First-principles data

Calculations on Bi substituting for Se (site 3 of 4) in Hf3TiSe4Te4 (P3m1) (1 in 12) with r2SCAN+D3(BJ) yield a density of states within about 0.4 eV of the Fermi level of 0.337 states/eV per atom.

With DFT-r2SCAN, we obtain for a neutral La_{Rh} center in La₄Rh₃ (I4̄3d) (supercell size: 28 atoms) a density of states within about 0.4 eV of the Fermi level of 0.734 states/eV per atom.

With DFT-r2SCAN, we obtain for the (0 0 1) facet of In₂IrSr (Cmcm) (film 16.1 angstroms in thickness) a work function of 3.79 eV.

Calculations on a slab model of the (001) surface of NiPd₄ (slab thickness ca. 9 Å, Miller indices {100} in the underlying cubic lattice, Li substitution at the outermost Pd positions) with DFT (LDA) yield a calculated band gap of 0.00 eV.

Calculations on ordered ScP₀.₅As₀.₅ (P6₃/mmc) with DFT-PBEsol yield a density of states within about 0.4 eV of the Fermi level of 0.201 states/eV per atom.

Calculations on a Sn_{In} center in Al₂As₃In (Pmn2₁) (on 1 of 4 sublattice sites) with DFT-HSE06 yield a calculated widest gap near the Fermi level of 1.047 eV and a calculated gap between filled and empty levels of 0.000 eV.

Calculations on a neutral Vac_{Mg} center in CMgScY₂ (P4/mmm) (supercell size: 40 atoms) with DFT-r2SCAN yield a density of states within about 0.4 eV of the Fermi level of 0.744 states/eV per atom.

Calculations on a neutral Vac_{Ta} center (next to 2 Mo and 6 W) in MoTa₆W₅ (Immm) (supercell size: 24 atoms) with DFT-r2SCAN yield a density of states within about 0.4 eV of the Fermi level of 0.807 states/eV per atom.

With AM05, we obtain for Ba₂LaO₆Ru (P1̄) (remark: not the ground state; doubtful: the moment doesn't fit the electron count, so bands are partly filled on this k-mesh) a largest spin moment on one atom of 1.848 μB. As measured, it has an ordered moment of 1.96 μB (powder, for Ru, neutron diffraction).

With DFT-HSE06, we obtain for the (0 0 1) facet of Pd₄Ti₄Zn (I4/mmm) (film 5.7 angstroms in thickness) a density of states within about 0.2 eV of the Fermi level of 0.489 states/eV per atom.

Calculations on a neutral Vac_{Ag} center in AgSe₃Sn₂Te (R3̄m) (supercell size: 28 atoms) with optB88-vdW yield a density of states within about 0.4 eV of the Fermi level of 0.369 states/eV per atom.

With DFT-HSE06, we obtain for a neutral Va_{V} center in C₂Ti₂V (C2/m) (supercell size: 30 atoms) (remark: doubtful: the average over energy may be far from the value at the Fermi level itself, and can even change the other way) a density of states within about 0.4 eV of the Fermi level of 0.366 states/eV per atom.